{"formula": "α-MnMoO4", "sg": "C2/m", "xc": "DFT-r2SCAN", "net magnetic moment [μB per atom]": 0.00}
{"formula": "Fe3TaO7", "sg": "C2/m", "xc": "r²SCAN+U+rVV10", "remark": "the magnetic order is undecided", "largest atomic moment [μB]": 4.08, "magnetisation [T]": 0.40, "lead of parallel spins over the best other order [meV per magnetic atom]": -61.4}
{"formula": "LiMn2Pd3", "sg": "P4/nmm", "xc": "DFT-r2SCAN", "density [g/cm³]": 8.39, "energy above competing phases [meV/atom]": 4, "cohesive energy [eV/atom]": 3.89, "states at Fermi level [per eV per atom]": 0.27}
{"formula": "MnAs", "sg": "Fm-3m", "xc": "DFT-r2SCAN", "bulk modulus [GPa]": 82, "experiment": "MnAs (P63/mmc): bulk modulus = 28.8 GPa (single crystal, Reuss value from compliances measured by Dörfler and Bärner)"}
{"formula": "SrRuO4", "sg": "P2_1/c", "xc": "DFT-r2SCAN", "net magnetic moment [μB per atom]": 0.00}
{"formula": "Mn4N3", "sg": "Pm-3m", "xc": "DFT-r2SCAN", "net magnetic moment [μB per atom]": 0.02}
{"formula": "CuCF6", "sg": "P2_1", "xc": "r²SCAN+rVV10", "volume [Å³ per atom]": 13.1}
{"formula": "SrAuGaSe3", "sg": "P4cc", "xc": "DFT-r2SCAN", "formation energy [eV per atom]": -1.10}